Computed values

At the PET-OMat-S (machine-learned potential) level, cubic Laves phase SrIr$_{2}$ shows a volume of 19.4 Å3/atom. At the DFT (PBEsol) level, trigonal CaAlSiH [P3m1] shows a volume of 16.8 Å3/atom. At the DFT (PBE) level, ScAlN2 [P3m1] shows a G$_{Hill}$ of 64.47 GPa, a Young's modulus E in the Hill approximation of 170.0 GPa, an elastic stiffness coefficient c$_{11}$ of 261.7 GPa, an elastic stiffness coefficient c$_{12}$ of 115.5 GPa and an elastic stiffness coefficient c$_{13}$ of 121.1 GPa. According to HSE06@PBE, beta-H$_{2}$CdO$_{2}$ has a calculated E$_{gap}$ of 3.26 eV. In experiments on H2CdO2 (P-3m1), the band gap is 4.45 eV (nanostructure, 40 nm, optical absorption). At the HSE06@PBE level, rock-salt CsH shows a calculated E$_{gap}$ of 3.17 eV. In the lab, it shows a band gap of 4.4 eV (at zero pressure). According to PET-OMat-S (machine-learned potential), cubic Mo$_{3}$Ag [Pm-3m] has a polycrystalline longitudinal sound velocity of 5.513 km/s, a S-wave velocity of the polycrystalline material of 2.831 km/s and a Θ$_{D}$ (elastic) of 375.4 K. At the DFT (r2SCAN) level, gamma-CuI [F-43m] shows a mass per unit volume of 5.798 g cm⁻³, an avg. NN distance r$_{NN}$ of 2.607 Å, a unit cell dimension a of 6.020 Å and an average of the 4 shortest interatomic distances from the I site of 2.607 Å. When CuI (F-43m) is measured, the density is 5.62 g/cm³ (288 to 298 K) and a = 6.051 Å (marshite, sphalerite type, 299 K, X-ray diffraction). At the DFT (LDA) level, B2 MgTl [Pm-3m] shows an elastic stiffness coefficient c$_{44}$ of 9.23 GPa, a ν$_{H}$ of 0.435, a polycrystalline longitudinal sound velocity of 2.503 km/s, a S-wave velocity of the polycrystalline material of 0.847 km/s and a Θ$_{D}$ (elastic) of 101.1 K. At the DFT (PBEsol) level, rhombohedral NaYSe$_{2}$ [R-3m] shows a mass per unit volume of 4.493 g cm⁻³, an avg. NN distance r$_{NN}$ of 2.885 Å, a unit cell dimension a of 4.086 Å, a unit-cell parameter c of 20.69 Å and an average of the 6 shortest interatomic distances from the Se site of 2.924 Å. Experimentally, it has a = 4.118, c = 20.82 Å (α-NaFeO2 type, hexagonal axes). At the DFT (LDA) level, wurtzite ZnO [P6$_{3}$mc] (at 4 GPa) shows a volume of 11.2 Å3/atom. In experiments on ZnO (P63mc) at ambient pressure, the volume is 11.90 Å³/atom (293 K, diffraction). According to DFT (PBE), tetragonal NiPtCu$_{2}$ [I4/mmm] (remark: doubtful) has a density of states within about 0.2 eV of the Fermi energy of 1.081 states/eV per atom. At the PET-OMAD-S (machine-learned potential) level, cubic KI [Fm-3m] (at 2 GPa) (remark: without LO-TO splitting) shows a highest optical phonon frequency at Γ of 127 cm^-1. When KI (Fm-3m) is measured, the highest zone-centre phonon is 101 cm⁻¹ (film, far-infrared transmission). According to DFT (PBEsol), zinc-blende ZnSe [F-43m] (+2% uniaxial strain along [001], other dimensions held) has an avg. NN distance r$_{NN}$ of 2.458 Å, a d$_{min}$(Zn–first shell) of 2.458 Å and a maximum distance from Zn to its first-shell neighbors of 2.458 Å. According to DFT (PBEsol), α-Pt$_{2}$Si (at 7.5 GPa) has a minimum optical phonon frequency ω$_{min}$ at the Γ point (imaginary modes negative) of 150.3 cm^-1. At the PET-MAD-S 1.6 (machine-learned potential) level, zinc-blende CdTe [F-43m] (+2% biaxial strain in the (001) plane) shows a ΔE vs. the undeformed cell of 2.477 meV/atom and a mean in-plane stress (negative in compression) of 0.637 GPa. According to DFT (PBE), zinc-blende GaAs has an electron band mass of 0.02 m_e. Measurements on GaAs (F-43m) find an electron mass of 0.067 m_e (zinc blende, 0 K). At the DFT (LDA) level, tetragonal ZrTaC$_{2}$ [P4/mmm] shows a volume of 11.5 Å3/atom. According to DFT (PBEsol), half-Heusler LiGaSi has a volume of 16.6 Å3/atom. Measurements on it find a volume of 18.83 Å³/atom (diffraction). At the GFN1-xTB (tight binding) level, trigonal WSi$_{3}$C$_{4}$ [P3m1] shows a K$_{0}$ of 189 GPa. According to DFT (r2SCAN), C15 HfZn$_{2}$ has a calculated E$_{gap}$ of 0.00 eV. As measured, it has a band gap of 0 eV (cubic Laves, MgCu2 type, a metal, no gap). According to DFT (r2SCAN), rhombohedral TaVWC$_{2}$ [R3m] (on the lattice of HfVWC2) has an out-of-plane (c-axis) ρλ product of 6.812 10⁻¹⁶ Ω m². According to PET-OMat-S (machine-learned potential), tetragonal Pb$_{2}$SnS$_{2}$Se [I4/mmm] has a K$_{0}$ of 49 GPa. According to HSE06@PBE, tetragonal ordered In$_{0.25}$Ga$_{0.5}$Al$_{0.25}$As [P-4m2] has a calculated min. direct gap of 1.153 eV. At the PET-OMAD-S (machine-learned potential) level, zinc-blende ZnS [F-43m] (at 5 GPa) shows a K$_{0}$ of 98 GPa. Experiment gives ZnS (β, F-43m) at ambient pressure a bulk modulus of 76.6 GPa.